DFT results

CdHgZn2S4 (P3m1), under 4 GPa by HSE06@PBE => calculated band gap 1.73 eV
Mg2AlVO6 (Cc) by PET-OMat-S (machine-learned potential) (remark: without LO-TO splitting) => highest zone-center phonon frequency 904 cm⁻¹
theta-aluminum(III) oxide, -4.5% (001) biaxial strain by rigid-ion Morse (force field) => energy relative to the unstrained cell 22.10 meV/atom, mean in-plane stress, positive in tension -4.885 GPa
lead zirconate titanate 50/50 (P4mm) by SevenNet-l3i5 (machine-learned potential) => formation energy -2.38 eV per atom
Mo3ReS8 (P-6m2), +2.4% biaxial strain in (0001), no Poisson relaxation by PBE+D3(BJ) => mean distance to the nearest neighbour 2.410 Å, shortest distance from S to its first shell of neighbours 2.388 Å, longest distance from S to its first shell of neighbours 2.417 Å
MgNiSc4O8 (F-43m) by PET-OMat-S (machine-learned potential) => volume 12.2 Å³ per atom
InGaAsSb (P3m1), [0001]–[1-100] shear strain: +4.5% by DFT-LDA => lowest optical phonon at the zone centre (negative if imaginary) 38.86 cm⁻¹
SnSi4C (Cm), -1.5% biaxial strain in the (010) plane by MACE-MPA-0 (machine-learned potential) => energy relative to the unstrained cell 3.668 meV/atom, mean in-plane stress, positive in tension -2.035 GPa
Au4NBr (P-43m) by revPBE => volume 24.8 Å³ per atom
InAlP2 (P-4m2) by DFT-LDA => calculated smallest direct gap 1.313 eV [measured: Al0.5In0.5P (alloy, F-43m): smallest direct gap 2.69 eV (film, 5 K)]
cubic germanium(II) selenide, +3% (001) biaxial strain by AM05 => volume 22.8 Å³ per atom [measured: unstrained GeSe (Pnma): volume 22.57 Å³/atom (diffraction)]
In4SSeTe4 (C2/m) by PBE+D3(BJ) => density of states within about 0.2 eV of the Fermi level 0.338 states/eV per atom
MgMn4O8 (R-3m), spins ferromagnetic by GGA-PBE (remark: doubtful: it includes the strain energy of another functional's geometry) => formation energy -1.82 eV per atom
CdZnSSe (P3m1), -1% (0001) biaxial strain by Stillinger-Weber (force field) => lowest optical phonon at the zone centre (negative if imaginary) 93.89 cm⁻¹
Sr2HfTiO6 (P4/m), [001] axis strained uniaxially by -0.5% by GGA-PBEsol => lattice constant a 5.604 Å, lattice constant c 4.033 Å, density 6.524 g/cm³, mean distance to the nearest neighbour 2.103 Å, shortest distance from Sr to its first shell of neighbours 2.613 Å, longest distance from Sr to its first shell of neighbours 3.060 Å
carborundum (R3m) by DFT-LDA => calculated band gap 1.44 eV [measured: SiC (4H, P63mc): band gap 3.26 eV (below 5 K)]
Li2PbTa2O7 (I4/mmm) by HSE06@PBE => calculated band gap 3.87 eV
CuGaSiO4 (I212121), under 3 GPa by rSCAN (remark: doubtful) => hole mass (harmonic mean over directions) 7.864 m_e
Zn2STe (R3m) by Stillinger-Weber (force field) => elastic constant C44 28.07 GPa, Poisson's ratio (Hill average) 0.330, longitudinal speed of sound in a polycrystal 5.379 km/s, transverse speed of sound in a polycrystal 2.710 km/s, elastic Debye temperature 312.4 K
Cu4In7Sn (P-43m) by DFT-LDA => formation energy 0.01 eV per atom
MnMoGa2 (P21/m) by revPBE (remark: doubtful: it includes the strain energy of another functional's geometry) => formation energy -0.04 eV per atom
AlV3O6 (R3), [0001] axis strained uniaxially by +1.2% by GGA-PBE => lattice constant a 4.952 Å, lattice constant c 13.98 Å, density 4.629 g/cm³, mean distance to the nearest neighbour 1.940 Å, shortest distance from Al to its first shell of neighbours 1.876 Å, longest distance from Al to its first shell of neighbours 2.009 Å
VAg3 (Pm-3m), [111] axis strained uniaxially by -1% by PW91 => density of states within about 0.2 eV of the Fermi level 0.705 states/eV per atom, mean Fermi velocity 3.340 10⁵ m/s, spin polarisation near the Fermi level 32.30 %, largest spin moment on one atom 2.618 μB
InGaO3 (R3c), -3% (11-20) biaxial strain by PW91 => volume 11.2 Å³ per atom [measured: unstrained InGaO3 (P63/mmc): volume 11.42 Å³/atom (diffraction)]
YSc6InN8 (C2/m), +0.8% uniaxial strain along [001] by SevenNet-0 (machine-learned potential) => volume 12.2 Å³ per atom
antiperovskite Mn3GaC, ferromagnetic by GGA-PBE => net magnetic moment 0.81 μB per atom [measured: Mn3GaC (Pm-3m): saturation moment per atom 0.6622 μB (powder, in a saturating field, 4.2 K, high-field magnetisation)]
Mn2Os5Si4 (Pbam) by GGA-PBE => net magnetic moment 0.00 μB per atom
LaYAl2O6 (I-42m), +1% (100) biaxial strain by PBE0@PBE => calculated band gap 6.08 eV
PtPdSi2 (P21/m) by GGA-PBEsol => density of states within about 0.2 eV of the Fermi level 0.249 states/eV per atom
SnZr2TeS2Se3, sheet by r²SCAN (remark: doubtful: so small a gap may close between the k-points) => calculated band gap 0.09 eV
Ge2Si (I-4m2), +2% biaxial strain in the (110) plane by PET-MAD-S 1.6 (machine-learned potential) => lowest optical phonon at the zone centre (negative if imaginary) 87.10 cm⁻¹
TiSi2O6 (C222), under 6 GPa by HSE => calculated band gap 6.23 eV